- ReUO6 (#62): r2SCAN net magnetization 0.00 μ_B/atom
- Pb3BiTe5 (P3m1): r2SCAN net magnetization 0.00 μ_B/atom
- Zn3Na4Sb2O10 (#8): r2SCAN net magnetization 0.00 μ_B/atom
- HgBiO2Cl (#166): r²SCAN+rVV10 net magnetization 0.00 μ_B/atom
- zircon-type ScPO4 (I41/amd): r2SCAN net magnetization 0.00 μ_B/atom
- ZrCrO5 (#85): r²SCAN+rVV10 net magnetization 0.00 μ_B/atom
- LaSrSb (#139): r2SCAN (remark: the magnetic order is undecided) net magnetization 0.18 μ_B/atom
- AuPtZr (#107): r2SCAN net magnetization 0.00 μ_B/atom
- L12 TiNi3 (Pm-3m): PBE net magnetization 0.00 μ_B/atom
- Pd2SrP2 (#139): PBE net magnetization 0.00 μ_B/atom
- indium oxide bromide (#59): vdW-DF-cx net magnetization 0.00 μ_B/atom
- Sr2KRbF6 (#26): r2SCAN net magnetization 0.00 μ_B/atom
- Th3C2N (#164): r2SCAN net magnetization 0.00 μ_B/atom
- copper monoiodide (#136): r²SCAN+rVV10 net magnetization 0.00 μ_B/atom
- Ti5Mg2N8 (#12): r2SCAN net magnetization 0.00 μ_B/atom
- thorium(IV) tungstate (#164): rev-vdW-DF2 net magnetization 0.00 μ_B/atom
- KAu5 (P6/mmm): r2SCAN net magnetization 0.00 μ_B/atom
- Al9Sr2Ra4 (#166): r2SCAN net magnetization 0.00 μ_B/atom
- uranium dinitride (#225): r²SCAN+rVV10 net magnetization 0.00 μ_B/atom
- Au3PdSm (#8): r2SCAN (remark: 4f moments left out) net magnetization 0.00 μ_B/atom
- Ag4Ba3S5 (#194): r²SCAN+rVV10 net magnetization 0.00 μ_B/atom
- defect chalcopyrite mercury gallium sulfide: r2SCAN net magnetization 0.00 μ_B/atom
- Cu10Y2Sb2H (#115): r2SCAN net magnetization 0.00 μ_B/atom
- InBaCsTe3 (#12): r²SCAN+rVV10 net magnetization 0.00 μ_B/atom
- BeCd4Te5 (#44): r2SCAN net magnetization 0.00 μ_B/atom
- Tl2Hf2C (#164): r²SCAN+rVV10 net magnetization 0.00 μ_B/atom
- Heusler Co2TiSn (Fm-3m): r2SCAN net magnetization 0.50 μ_B/atom; vs experiment: saturation moment per atom 0.4925 μB (L2_1 Heusler, 5 K, SQUID magnetometry)
- Au5Rb (#191): r2SCAN net magnetization 0.00 μ_B/atom
- Cd2Au2Np (#12): r2SCAN net magnetization 0.00 μ_B/atom
- W2CO2 (#187): r2SCAN net magnetization 0.00 μ_B/atom
- Cu8Rb3S6 (#12): PBE net magnetization 0.00 μ_B/atom
- perovskite potassium trifluoromagnesate: r2SCAN net magnetization 0.00 μ_B/atom